crystal; symmetry; system; theory; remark; result; lab value
Al4P3As; R3m; +4.5% shear strain between [0001] and [11-20]; DFT (PBE); -; me* 0.34 m_0; -
Mg3Y2As4; P-43m; (001) in-plane biaxial strain of +0.75%; DFT (PBE); without LO-TO splitting; highest phonon wavenumber at q = 0 (without LO–TO splitting) 305 cm-1; -
Na2AgI3; P-3m1; (0001) in-plane biaxial strain of +1.6%; DFT-LDA; without LO-TO splitting; highest phonon wavenumber at q = 0 (without LO–TO splitting) 179 cm-1; -
wurtzite ZnSe; -; -; r2SCAN meta-GGA; -; cell volume per atom 23 Å³ per atom; volume = 22.39 Å³/atom (diffraction)
alpha-quartz SiO2; P3221; +2.4% biaxial strain in the (0001) plane, other dimensions held; HSE06@PBE; -; calculated smallest direct gap 7.851 eV; unstrained SiO2 (P42/mnm): optical gap = 8.75 eV (single crystal, 290 K, optical absorption threshold)
MgCu2; Fd-3m; -; DFT (PBEsol); -; "electronic density of states near the Fermi level (within about 0.2 eV) 0.408 states/eV per atom; Tm 1161 K"; melting point = 1070 K
MnWCoNi; Fmmm; (001) in-plane biaxial strain of +0.75%; r2SCAN meta-GGA; -; "DOS at EF 1.057 states/eV per atom; strain energy 2.398 meV/atom; half-trace of the in-plane stress tensor (compression negative) 4.491 GPa"; -
ordered PbSi0.5Ge1.5; Cm; +3.6% uniaxial deformation along [001], cell otherwise fixed; PET-OMat-S (machine-learned potential); -; "strain energy 7.603 meV/atom; uniaxial stress σ (positive in tension) 2.255 GPa"; -
In2PSb; R3m; -; DFT (PBE); -; cell volume per atom 31 Å³ per atom; -
ordered Cd0.5Zn0.5Te; R3m; -; mBJ; -; calculated smallest direct gap 1.921 eV; -
PdCuSn2; P-3m1; -; DFT (PBEsol); -; "electronic density of states near the Fermi level (within about 0.2 eV) 0.333 states/eV per atom; ⟨vF⟩ 10.23 10⁵ m/s"; -
ordered In0.5Ga0.5Sb; P3m1; -; PET-OMat-S (machine-learned potential); -; ΔHf -0.1 eV/atom; -
1T-SnSe2; P-3m1; -; HSE06 hybrid DFT; -; calculated smallest direct gap 1.523 eV; smallest direct gap = 1.97 eV (CdI2 type, single crystal, 77 K, allowed direct transitions, optical absorption edge)
TiNiGeSi; Pm; -; DFT (PBEsol); -; electronic density of states near the Fermi level (within about 0.2 eV) 0.608 states/eV per atom; -
VNbMo2O10; P4mm; -; DFT (PBEsol); doubtful: it includes the strain energy of another functional's geometry; ΔHf -2.3 eV/atom; -
BaTiSi3O9; P-6c2; (10-10) in-plane biaxial strain of +1%, no out-of-plane cell relaxation; PET-OMat-S (machine-learned potential); -; "strain energy 2.231 meV/atom; half-trace of the in-plane stress tensor (compression negative) 2.520 GPa"; -
ordered Mg0.2Cd0.8S; I-4; -; DFT (PBEsol); -; me* 0.15 m_0; -
TaVC; P3m1; -; r2SCAN meta-GGA; -; cell volume per atom 12 Å³ per atom; -
ordered Sn0.5Si0.5O2; Pmn21; (001) in-plane biaxial strain of -2.4%; rigid-ion Morse (force field); -; cell volume per atom 10 Å³ per atom; -
GeBi2Te4; -; sheet, +0.5% uniaxial strain in its plane, at right angles to a shortest lattice vector; DFT (PBE); doubtful; IP 4.6 eV; -
HgGa2S4; Ama2; -; GLLB-SC; -; calculated smallest direct gap 1.706 eV; HgGa2S4 (I-4): smallest direct gap = 2.85 eV (single crystal, 300 K, approximate, onset of direct transitions, Schottky barrier photosensitivity spectrum)
HfGeO4; Cmmm; -; DFT (PBE); -; lowest zone-center optical phonon frequency (negative if imaginary) 138.1 cm-1; -
Ba3ZrHf2O9; P4/mmm; +1% biaxial strain in the (001) plane; DFT (PBE); doubtful; harmonic average of the effective mass of holes over crystal directions 1.213 m_0; -
LaTaO4; P-4m2; -; HSE06@PBE; -; calculated smallest direct gap 4.300 eV; -
Ca2PCl; P3m1; -; DFT (PBEsol); -; ΔHf -1.7 eV/atom; -
SrPbTi2O6; P4/mmm; +1.5% biaxial strain in the (001) plane; PET-MAD-S 1.6 (machine-learned potential); -; cell volume per atom 12 Å³ per atom; -
monoclinic NaOH; P21/m; (010) in-plane biaxial strain of +2.25%; DFT (PBE); -; me* 0.48 m_0; -
MgO; Fm-3m; +3% biaxial strain in the (001) plane; DFT (PBEsol); -; "lowest zone-center optical phonon frequency (negative if imaginary) 299.4 cm-1; ⟨ε∞⟩ 3.221; isotropically averaged refractive index n(λ → ∞) 1.795; optical birefringence (extraordinary minus ordinary) -0.034"; "unstrained MgO (Fm-3m): refractive index = 1.736 (mean index); unstrained MgO (NaCl type, Fm-3m): electronic permittivity = 2.95 (infrared reflectivity oscillator fit)"
BaCl2; P-62m; -; DFT (PBEsol); -; bulk modulus B0 38 GPa; BaCl2 (Pnma): bulk modulus = 47.2 GPa
ordered AsSbSe0.5Te2.5; Pm; (001) in-plane biaxial strain of +0.5%; SevenNet-0+D3(BJ) (machine-learned potential); -; cell volume per atom 29 Å³ per atom; -
HgSiNP; P3m1; uniaxial strain ε = -1.5% along [11-20]; rSCAN; -; "strain energy 1.650 meV/atom; uniaxial stress σ (positive in tension) -2.042 GPa"; -
wurtzite BeS; P63mc; at 10 GPa; DFT (PBE); -; total (electronic + ionic) dielectric constant 7; -